Calculated properties

Cu8In2Sb (space group C2/m) by r²SCAN => average DOS within approximately ±0.4 eV of the Fermi level 0.245 states/eV per atom
TiHf3Sr4O11 (space group Pm, monoclinic) by BEEF-vdW => average DOS within approximately ±0.4 eV of the Fermi level 0.223 states/eV per atom
IrU (space group P21/c, monoclinic), +4.5% uniaxial strain along [010] by GGA-PBEsol => average DOS within approximately ±0.4 eV of the Fermi level 2.475 states/eV per atom, spin polarization near the Fermi level 45.99 %, highest spin moment of any atom 1.253 Bohr magnetons, ΔE vs. the undeformed cell 7.129 meV atom⁻¹, uniaxial stress σ (positive in tension) 2.739 GPa; vs experimental value: unstrained IrU (P21/c): ordered moment 0.6 μB (for U)
Sn5Si2C7 (space group R3m) by r²SCAN+rVV10 => average DOS within approximately ±0.4 eV of the Fermi level 0.233 states/eV per atom
trisilver arsenate (space group P-43n, cubic), -3% biaxial strain in the (001) plane, other dimensions held by r²SCAN => average DOS within approximately ±0.4 eV of the Fermi level 0.249 states/eV per atom, ΔE vs. the undeformed cell 18.04 meV atom⁻¹, ⟨σ∥⟩ (tension positive) -6.795 GPa
WIrO4 (space group I41md, tetragonal), -0.8% uniaxial strain along [100] by GGA-PBEsol => average DOS within approximately ±0.4 eV of the Fermi level 0.462 states/eV per atom, ΔE vs. the undeformed cell 0.763 meV atom⁻¹, uniaxial stress σ (positive in tension) -2.476 GPa
Ni4PdIrGe4Si2 (space group I4mm, tetragonal), +1.6% biaxial strain in the (100) plane by HSE => average DOS within approximately ±0.4 eV of the Fermi level 0.339 states/eV per atom, ΔE vs. the undeformed cell 5.255 meV atom⁻¹, ⟨σ∥⟩ (tension positive) 3.770 GPa
LaGa3 (space group I4/mmm) by r²SCAN => average DOS within approximately ±0.4 eV of the Fermi level 0.538 states/eV per atom